Simulation summary

At the revPBE level, cubic vanadium(II) oxide shows a cell volume per atom of 9.8 Å³ per atom. When it is measured, the volume is 8.74 Å³/atom (diffraction). According to revPBE, orthorhombic cesium lead tribromide has a cell volume per atom of 44.5 Å³ per atom. Experimentally, it has a volume of 39.83 Å³/atom (diffraction). According to DFT (r2SCAN), CsTmCdTe3 (Cmcm, No. 63) has a cell volume per atom of 37.7 Å³ per atom. As measured, CsTmCdTe3 (Cmcm) has a volume of 36.54 Å³/atom (293 K, diffraction). At the DFT (r2SCAN) level, beta-disodium disulfide shows a cell volume per atom of 21.8 Å³ per atom. Experimentally, Na2S2 (R-3m) has a volume of 26.23 Å³/atom (diffraction). According to DFT (PBE), aragonite-type strontium carbonate has a cell volume per atom of 13.4 Å³ per atom. Experimentally, it has a volume of 12.84 Å³/atom (diffraction). According to optB88-vdW, scheelite-type lead(II) molybdate has a cell volume per atom of 15.2 Å³ per atom. Measurements on PbMoO4 (I41/a) find a volume of 14.88 Å³/atom (diffraction). At the hybrid DFT (HSE06) level, chalcopyrite zinc tin diarsenide (I-42d, No. 122) shows a cell volume per atom of 25.5 Å³ per atom. Measurements on ZnSnAs2 (I-42d) find a volume of 25.04 Å³/atom (diffraction). According to PBE0, Cu2ZnGeSe4 (I-4) has a cell volume per atom of 22.1 Å³ per atom. In the lab, Cu2ZnGeSe4 (I-42m) shows a volume of 21.73 Å³/atom (diffraction). According to revPBE+D3, MgCr2O4 (Cmcm) has a cell volume per atom of 9.3 Å³ per atom. In the lab, MgCr2O4 (Fd-3m) shows a volume of 10.33 Å³/atom (diffraction). According to BEEF-vdW, xenotime-type scandium orthophosphate has a cell volume per atom of 10.8 Å³ per atom. In the lab, it shows a volume of 10.50 Å³/atom (diffraction). According to B3LYP, Rh2Si (Pnma, No. 62) has a cell volume per atom of 13.6 Å³ per atom. According to r2SCAN+D4, beta-uranyl oxide has a cell volume per atom of 15.2 Å³ per atom. In experiments on UO3 (Pm-3m), the volume is 18.06 Å³/atom (diffraction).